Computed values

CrWN₂ (P6̄m2) (-1% (0001) biaxial strain) was studied in r2SCAN+rVV10, where its average DOS within approximately ±0.2 eV of the Fermi level equals 0.650 states/eV per atom, its Fermi-surface average of vF equals 2.299 10⁵ m/s, its spin polarisation of the electronic states near the Fermi level equals 82.42 % and its largest atomic spin magnetic moment equals 1.637 μB.
WSnS₂Se₂ (P3m1) was studied in rev-vdW-DF2, where its average DOS within approximately ±0.2 eV of the Fermi level equals 0.244 states/eV per atom.
In experiments on LiF (Fm-3m) at ambient pressure, the band gap is 14.0 eV (approximate value). LiF (under an applied pressure of 10 GPa) was studied in r2SCAN meta-GGA, where its calculated minimum direct energy gap equals 11.69 eV.
As measured, unstrained CoFe (Pm-3m) has a volume of 11.66 Å³/atom (diffraction). Within SevenNet-l3i5 (machine-learned potential), CoFe (Cmmm) (+2.25% [001] uniaxial strain) (remark: doubtful: it relaxed to a cell whose proportions differ from the given one's by over 8%) is found to have a V/N of 11 Å³/atom.
Within GGA-PBEsol, a sheet of AlVS₄ is found to have a mean NN distance of 2.343 Å, a thickness excluding van der Waals radii of 2.837 Å, a cell length a of 3.196 Å, a b of 5.843 Å and a ⟨dNN⟩ (S site, 3-fold coordination) of 2.360 Å.
Experiment gives In2Se3 (R-3m) a volume of 27.85 Å³/atom (diffraction). β-In₂Se₃ (R3̄m) was studied in PBE+D3(BJ), where its V/N equals 25 Å³/atom.
BaSrTa₂O₆ (Fm3̄m) was studied in GGA-PBEsol, where its V/N equals 13 Å³/atom.
Experiment gives LiGaO2 (Pna21) an optical gap of 5.6 eV (at an unstated temperature, on a sample made by ion exchange). Within GW (G₀W₀@PBEsol), LiGaO2 (P4/mmm) (-0.8% uniaxial strain along [001]) is found to have a calculated minimum direct energy gap of 3.726 eV.
Within DFT-LDA, WMo₃S₈ (Pmm2) (at the lattice parameters of WMo₃Se₈) is found to have a calculated minimum direct energy gap of 1.065 eV.
LiBS2 (P3m1) was studied in PBE+D3(BJ), where its calculated minimum direct energy gap equals 1.219 eV.
Within GGA-PBE, Ni8GeSi7 (Pm) (+3.6% uniaxial strain along [001], other dimensions held) (remark: doubtful) is found to have an energy relative to the unstrained structure of 11.17 meV per atom.
In experiments on Sn (I41/amd), the shear modulus is 20 GPa. In experiments on Sn (body-centred tetragonal, I41/amd), the Young's modulus is 55 GPa. Within WC, bct Sn (I4/mmm) is found to have an average DOS within approximately ±0.2 eV of the Fermi level of 0.537 states/eV per atom, a Fermi-surface average of vF of 14.94 10⁵ m/s, a polycrystalline shear modulus in the Voigt-Reuss-Hill approximation of 13.94 GPa, an E_Hill of 38.47 GPa, a second-order elastic constant C11 of 62.21 GPa and a second-order elastic constant C12 of 47.58 GPa.
Within DFT-LDA, MnFe₅ (P3̄m1) (-0.75% (0001) biaxial strain) is found to have an average DOS within approximately ±0.2 eV of the Fermi level of 1.266 states/eV per atom, a spin polarisation of the electronic states near the Fermi level of 46.08 % and a largest atomic spin magnetic moment of 2.015 μB.
Within SevenNet-0 (machine-learned potential), Sr₄P₂O (I4/mmm) (at the lattice parameters of Sr₄As₂O) is found to have a polycrystalline shear modulus in the Voigt-Reuss-Hill approximation of 17.91 GPa, an E_Hill of 46.61 GPa, a second-order elastic constant C11 of 74.16 GPa, a second-order elastic constant C12 of 18.38 GPa, a second-order elastic constant C13 of 22.54 GPa and a second-order elastic constant C33 of 76.64 GPa.
Within GGA-PBE, Ta₃Mn₃Sb₂ (Pmm2) is found to have a ρ of 11.85 g cm⁻³, a mean NN distance of 2.603 Å, a cell length a of 5.076 Å, a b of 5.208 Å, a cell parameter along the c axis of 5.044 Å and a ⟨dNN⟩ (Mn site, 14-fold coordination) of 2.977 Å.
Within PBE+U, Rb2Na4Fe2O5 (P42/mnm) is found to have a cell length a of 6.589 Å and a cell parameter along the c axis of 10.48 Å.
GaN (-1.5% (0001) biaxial strain) was studied in PET-OMat-S+D3(BJ) (machine-learned potential), where its energy relative to the unstrained structure equals 6.861 meV per atom and its direction-averaged in-plane stress σip (positive for tension) equals -6.551 GPa.
Within DFT-LDA, MgZnSi₂N₄ (Pc) (under an applied pressure of 5 GPa) is found to have an electron band mass of 0.36 m₀.
InGa₃Se₃S (P3m1) (-1.2% (0001) biaxial strain) was studied in PBE+D3(BJ), where its electron band mass equals 0.13 m₀.
PF₅ (P6₃/mmc) was studied in optB88-vdW, where its electron band mass equals 0.93 m₀.
Within rVV10, Ge₂TeSe (Pmc2₁) (+1.2% (001) biaxial strain) is found to have a cell length a of 4.184 Å, a b of 4.600 Å, a cell parameter along the c axis of 11.71 Å, a ρ of 5.186 g cm⁻³, a mean NN distance of 2.673 Å and a d_min(Ge–first shell) of 2.583 Å.
Within revPBE, PdFe2CoNi8 (P4/mmm) is found to have an average DOS within approximately ±0.4 eV of the Fermi level of 1.004 states/eV per atom, a spin polarisation of the electronic states near the Fermi level of -64.89 % and a largest atomic spin magnetic moment of 2.861 μB.
In the lab, unstrained SrTe (Fm-3m) shows a smallest direct gap of 3.6 eV (optical spectroscopy). rock-salt SrTe (Fm-3m) (+1.5% biaxial strain in the (001) plane) was studied in GW (G₀W₀@PBE), where its calculated minimum direct energy gap equals 3.702 eV.
ScCu₃Al₂O₆ (C2/m) was studied in GGA-PBEsol, where its E_form equals -2.2 eV/atom.
Cr₃GaP (Pm3̄m) was studied in GGA-PBEsol, where its second-order elastic constant C44 equals 12.53 GPa, its largest atomic spin magnetic moment equals 1.999 μB and its Poisson's ratio (Voigt–Reuss–Hill average) equals 0.331.
LaScAlN₃ (P3m1) was studied in r2SCAN meta-GGA, where its electron band mass equals 0.33 m₀.
Within HSE06 hybrid DFT, GeC₅ (P3m1) is found to have a calculated band gap Eg of 1.8 eV.
Within MACE-MPA-0 (machine-learned potential), Al₂RuFeO₆ (R3) is found to have a lowest ω_opt(Γ) (< 0 if imaginary) of 155.3 cm^-1.
SnSi₃Ge₄ (Amm2) (strained +2.4% in shear between [100] and [001]) was studied in DFT-LDA, where its energy relative to the unstrained structure equals 2.187 meV per atom and its stress in shear equals 1.295 GPa.
GeSi4C4Sn (P3m1) (-0.8% biaxial strain in the (11-20) plane) was studied in GFN1-xTB (tight binding), where its average DOS within approximately ±0.2 eV of the Fermi level equals 0.103 states/eV per atom, its energy relative to the unstrained structure equals 1.761 meV per atom and its direction-averaged in-plane stress σip (positive for tension) equals -2.716 GPa.
RuCo₃ (Pm3̄m) was studied in GGA-PBEsol, where its total magnetic moment per atom equals 0.9 μB per atom.
Within WC, Fe2P-type BaCl₂ is found to have a calculated band gap Eg of 4.7 eV.